{"compound": "(112)-oriented tungsten disilicide surface", "space_group": "#139", "system": "outer planes as cut: Si/W/Si/Si at depths of 0.0/0.7/1.3/2.0 Å, axes: 3.2 × 3.2 × 7.9 Å", "method": "r2SCAN+rVV10//rev-vdW-DF2", "remark": "not checked against measurements", "work function [eV]": 4.81, "experiment": "WSi2 (I4/mmm): work function 4.62 eV"}
{"compound": "ruthenium aluminide", "space_group": "#221", "system": "(2 2 -1) facet, unreconstructed, vicinal to (110), second lowest-energy edge termination in PBEsol at midway chemical potentials, whose least coordinated atom is Ru with 7 neighbours, with 0.5 fewer Al atoms per period than the crystal and its terraces would have", "method": "LDA on rescaled PBEsol geometries", "remark": "not checked against measurements", "work function [eV]": 5.00}
{"compound": "(0001)-oriented ruthenium surface", "space_group": "#194", "method": "rev-vdW-DF2", "remark": "not checked against measurements", "work function [eV]": 5.26, "experiment": "Ru (hcp, P63/mmc): work function 5.4 eV (single crystal, (0001) face)"}
{"compound": "1 ML pseudomorphic Ag/Mo(110)", "method": "RPBE", "remark": "the clean slab's structure differs between functionals; the added element's arrangement is assumed", "work function [eV]": 4.25}
{"compound": "(311)-oriented nickel disilicide surface", "space_group": "#225", "system": "outer planes as cut: Si/Ni/Si/Si at depths of 0.0/0.4/0.8/1.6 Å", "method": "r2SCAN+rVV10//rev-vdW-DF2", "remark": "not checked against measurements", "work function [eV]": 5.02, "experiment": "NiSi2 (Fm-3m): work function 5.03 eV"}
{"compound": "Mo3Si", "space_group": "Pm-3n", "system": "(110) surface, outer planes as cut: Si2/Mo2/Mo2/Mo2 at depths of 0.0/0.9/1.7/2.6 Å", "method": "optB88-vdW//rev-vdW-DF2", "remark": "not checked against measurements", "work function [eV]": 4.77}
{"compound": "copper", "space_group": "#225", "system": "(11 9 -1) facet, unreconstructed, vicinal to (110)", "method": "r2SCAN+rVV10 on rescaled PBEsol geometries", "remark": "not checked against measurements", "work function [eV]": 4.46}
{"compound": "(102)-oriented dinickel silicide surface", "space_group": "#62", "system": "outer planes as cut: Ni/Ni2/Ni/Ni at depths of 0.0/0.5/0.7/0.8 Å, axes: 5.0 × 3.7 × 7.0 Å", "method": "RPBE//rev-vdW-DF2", "remark": "not checked against measurements", "work function [eV]": 4.43, "experiment": "Ni2Si (Pnma): work function 4.94 eV"}
{"compound": "(101)-oriented hafnium monosilicide surface", "space_group": "#62", "system": "outer planes as cut: Hf/HfSi/Si/Si at depths of 0.0/1.1/1.5/2.3 Å, axes: 6.9 × 3.8 × 5.2 Å", "method": "r2SCAN+rVV10//rev-vdW-DF2", "remark": "not checked against measurements", "work function [eV]": 3.38}
{"compound": "iron (100) surface", "method": "r2SCAN+rVV10", "work function [eV]": 3.82}
{"compound": "titanium nitride", "space_group": "#225", "system": "(5 -1 1) facet, unreconstructed, vicinal to (100), second lowest-energy edge termination in PBEsol at midway chemical potentials, whose least coordinated atom is Ti with 3 neighbours, with 0.5 fewer N atoms per period than the crystal and its terraces would have", "method": "r2SCAN+rVV10 on rescaled PBEsol geometries", "remark": "not checked against measurements; run without spin, though a magnetic state lies lower", "work function [eV]": 3.34}
{"compound": "Al(111) with Zn in a quarter of its top layer", "method": "RPBE", "remark": "the added element's arrangement is assumed", "work function [eV]": 3.88}
{"compound": "Ta", "space_group": "Im-3m", "system": "(7 7 -2) surface, unreconstructed, vicinal to (110)", "method": "GGA-PBEsol", "remark": "not checked against measurements", "work function [eV]": 4.43}
{"compound": "(310)-oriented CuAl surface", "space_group": "#12", "system": "outer planes as cut: Al/Al/Al/Cu at depths of 0.0/0.1/0.2/0.5 Å, axes: 12.1 × 4.1 × 6.9 Å", "method": "RPBE//rev-vdW-DF2", "remark": "not checked against measurements", "work function [eV]": 4.34}
{"compound": "(10-11)-oriented WAl5 surface", "space_group": "#182", "system": "outer planes as cut: Al/Al/Al/Al at depths of 0.0/0.3/0.6/0.9 Å, number 1 by rising energy of 2 such terminations, which differ deeper down", "method": "RPBE//rev-vdW-DF2", "remark": "not checked against measurements", "work function [eV]": 4.27}
{"compound": "(100)-oriented iridium monosilicide surface", "space_group": "#62", "system": "outer planes as cut: Si/Si/Ir2/Si at depths of 0.0/0.7/1.8/2.8 Å, axes: 5.6 × 3.3 × 6.3 Å", "method": "RPBE//rev-vdW-DF2", "remark": "not checked against measurements", "work function [eV]": 4.75, "experiment": "IrSi (Pnma): work function 5.08 eV (photoemission in UHV)"}
{"compound": "TiSi2", "space_group": "Fddd", "system": "(001) surface, C54 structure, axes b < a < c, 17.0 Å slab, relaxed in the 1×1 cell, cut between atomic planes 2.13 Å apart, with Ti and Si outermost on both sides", "method": "r²SCAN", "work function [eV]": 3.56, "experiment": "TiSi2 (Fddd): work function 3.95 eV"}
{"compound": "(011)-oriented Rh2Si surface", "space_group": "#62", "system": "outer planes as cut: Rh2/Rh2/Si2/Si2 at depths of 0.0/0.9/1.1/2.1 Å, axes: 5.5 × 3.9 × 7.4 Å", "method": "RPBE//rev-vdW-DF2", "remark": "not checked against measurements", "work function [eV]": 4.27}
{"compound": "Ir(111) with a top layer of composition Ir0.75Al0.25", "method": "RPBE", "remark": "the added element's arrangement is assumed", "work function [eV]": 5.09}
{"compound": "(112)-oriented molybdenum disilicide surface", "space_group": "#139", "system": "outer planes as cut: Mo/Si/Si/Mo at depths of 0.0/0.6/1.3/2.0 Å, axes: 3.2 × 3.2 × 7.9 Å", "method": "optB88-vdW//rev-vdW-DF2", "remark": "not checked against measurements", "work function [eV]": 3.83, "experiment": "MoSi2 (I4/mmm): work function 4.5 eV"}
{"compound": "(001)-oriented copper dialuminide surface", "space_group": "#140", "system": "outer planes as cut: Al4/Cu2/Al4/Cu2 at depths of 0.0/1.2/2.4/3.7 Å, axes: 6.0 × 6.0 × 4.9 Å", "method": "r2SCAN+rVV10//rev-vdW-DF2", "remark": "not checked against measurements", "work function [eV]": 3.99}
{"compound": "(100)-oriented tantalum nitride surface", "space_group": "#225", "system": "15.4 Å slab, cut between atomic planes 2.20 Å apart, with Ta and N outermost on both sides, reconstructed in a cell of 4.40 × 4.40 Å", "method": "r²SCAN", "remark": "in r2SCAN the structure is unstable, or nearly so, even before it's strained; may depend on the slab's thickness; r2SCAN probably overstates the clean faces' magnetism", "work function [eV]": 2.87, "experiment": "TaN (phase not stated): work function 4.3 eV (film, approximate, gate metal)"}
{"compound": "NbSi2", "space_group": "P6422", "system": "(11-21) surface, outer planes as cut: NbSi2/Si/NbSi/Si at depths of 0.0/0.3/0.4/1.8 Å", "method": "r2SCAN+rVV10//rev-vdW-DF2", "remark": "not checked against measurements", "work function [eV]": 4.36, "experiment": "NbSi2 (P6222): work function 4.18 eV (298 K)"}
{"compound": "NiSi", "space_group": "Pnma", "system": "(011) surface, outer planes as cut: Si2/Si2/Ni2/Ni2 at depths of 0.0/1.0/1.7/2.1 Å, axes: 5.2 × 3.4 × 5.6 Å", "method": "optB88-vdW//rev-vdW-DF2", "remark": "not checked against measurements; the surface reconstructs far from this termination", "work function [eV]": 4.63, "experiment": "NiSi (Pnma): work function 4.82 eV"}